Calculated properties

Task: estimate the r2SCAN result for the CsCl-type YCu(110) surface (4.8 Å thick layer).
Answer: workfunction 3.21 eV

Q: What does PBE give for the hexagonal ordered Ta0.5Nb0.5N(11-20) surface in P-6m2, No. 187 (7.4 Å thick layer) (remark: doubtful: it includes the strain energy of another functional's geometry)?
A: The surface energy σ is 2.58 J/m2.

Q: What does LDA give for a neutral vacancy on the C sublattice (6-fold site) in rhombohedral Al4C3 ((0001) biaxial strain ε = +1.5%, 49-atom cell, Al-rich limit) (remark: doubtful: it includes the strain energy of another functional's geometry)?
A: The formation energy is 2.40 eV.

Task: estimate the SevenNet-0 (machine-learned potential) result for L10 FeNi.
Answer: volume per atom 11.3 A^3/atom
Experimentally, it has a volume of 11.49 Å³/atom (diffraction).

Task: estimate the HSE06@PBE result for the CsCl-type CsAu(110) surface (9.3 Å thick layer).
Answer: ionisation energy 4.03 eV
When CsAu (Pm-3m) is measured, the ionisation energy is 4 eV (photoemission threshold).

Q: What does optB88-vdW give for As substituting for Si in C40 NbSi2 (16.7% As-doped)?
A: The density of states N(E) averaged over approximately E_F ± 0.4 eV is 0.320 states/eV per atom.

Task: estimate the r2SCAN result for the neutral H interstitial in monoclinic ordered InP0.2As0.8 in Cm, No. 8 (calculated in a cell of 30 atoms).
Answer: maximum host-atom displacement Δr_max 0.506 angstrom

Task: estimate the PBEsol result for Ge substituting for Al (next to 6 Al, 4 Cu and 4 Ru) in monoclinic Ru2Cu3Al5 in C2/m, No. 12 (10% Ge-doped).
Answer: lattice parameter along the a axis 12.63 angstrom, b 4.194 angstrom, c-axis length 5.102 angstrom, average distance from the dopant site to its 14 nearest neighbors 2.738 angstrom and volume change per atom 0.258 %

Task: estimate the SCAN result for P substituting for C in trigonal Zr4Al2CN in P-3m1, No. 164 (1 of 4 replaced) (remark: doubtful: it includes the strain energy of another functional's geometry).
Answer: substitution energy E_sub 0.34 eV

Q: What does PBEsol give for Ga substituting for Si in tetragonal MoGeSi in I4mm, No. 107 (1 of 9 replaced)?
A: The lattice parameter along the a axis is 3.248 angstrom, the c-axis length is 8.055 angstrom, the average distance from the dopant site to its 10 nearest neighbors is 2.686 angstrom and the volume change per atom is 0.650 %.

Task: estimate the PBE+D3(BJ) result for rhombohedral ZnGeBr6 in R3, No. 146.
Answer: ε(0) 9.7

Task: estimate the PBE result for a neutral vacancy on the Ge sublattice in tetragonal WGeSi in I4mm, No. 107 (27 atoms per supercell, pure elements as reference).
Answer: formation energy 1.74 eV